At the r²SCAN level, Sr$_3$Zr$_2$HfO$_9$ (P4/mmm) shows a mean atomic volume of 14.1 Å³/atom.
According to GGA-PBE, CsPdIn (F$\bar{4}$3m) (under 1.5 GPa) has a mean atomic volume of 32.9 Å³/atom.
According to rigid-ion Morse (force field), BaFe$_2$TiO$_6$ (R3) (ε_[0001] = -1%, uniaxial) has a mean atomic volume of 11.8 Å³/atom.
According to LDA, Pb2SSe (P4/nmm) has a mean atomic volume of 26.1 Å³/atom.
At the GGA-PBEsol level, AgIn (C2/m) (-2.4% (001) biaxial strain) shows a mean atomic volume of 19.6 Å³/atom.
At the GGA-PBEsol level, SrHgCl$_3$ (R3c) shows a mean atomic volume of 30.2 Å³/atom.
According to GGA-PBE, IrPt2PdSi4 (Pm) (+3% uniaxial strain along [001]) has a mean atomic volume of 15.2 Å³/atom.
At the GFN1-xTB (tight binding) level, WNb$_3$S$_8$ (P$\bar{6}$m2) (+1% (0001) biaxial strain) shows a mean atomic volume of 16.8 Å³/atom.
According to r²SCAN, MoO3 (Pm-3m) has a mean atomic volume of 13.6 Å³/atom. Experimentally, MoO3 (Pnma) has a volume of 12.69 Å³/atom (diffraction).
According to MACE-MPA-0 (machine-learned potential), InGa$_7$P$_5$As$_3$ (Cm) (ε_[010] = -1%, uniaxial) has a mean atomic volume of 22.5 Å³/atom.
At the GGA-PBEsol level, Cd$_3$SeTe$_2$ (Cm) (ε_[001] = -1%, uniaxial) shows a mean atomic volume of 32.0 Å³/atom.
At the PET-MAD-S 1.6 (machine-learned potential) level, BaSrF2Cl2 (Imma) shows a mean atomic volume of 21.8 Å³/atom.
At the r²SCAN level, oP10-CrB$_4$ shows a mean atomic volume of 7.3 Å³/atom. Measurements on CrB4 (Immm) find a volume of 7.48 Å³/atom (293 K, diffraction).
According to GGA-PBEsol, YScInN$_3$ (C2/m) (under 4 GPa) has a mean atomic volume of 12.5 Å³/atom.
According to r²SCAN, Sc$_2$GaN$_3$ (P4/mmm) has a mean atomic volume of 10.8 Å³/atom.
At the r2SCAN+D3(BJ)-ATM level, ZrHfO$_4$ (P2/c) shows a mean atomic volume of 14.1 Å³/atom.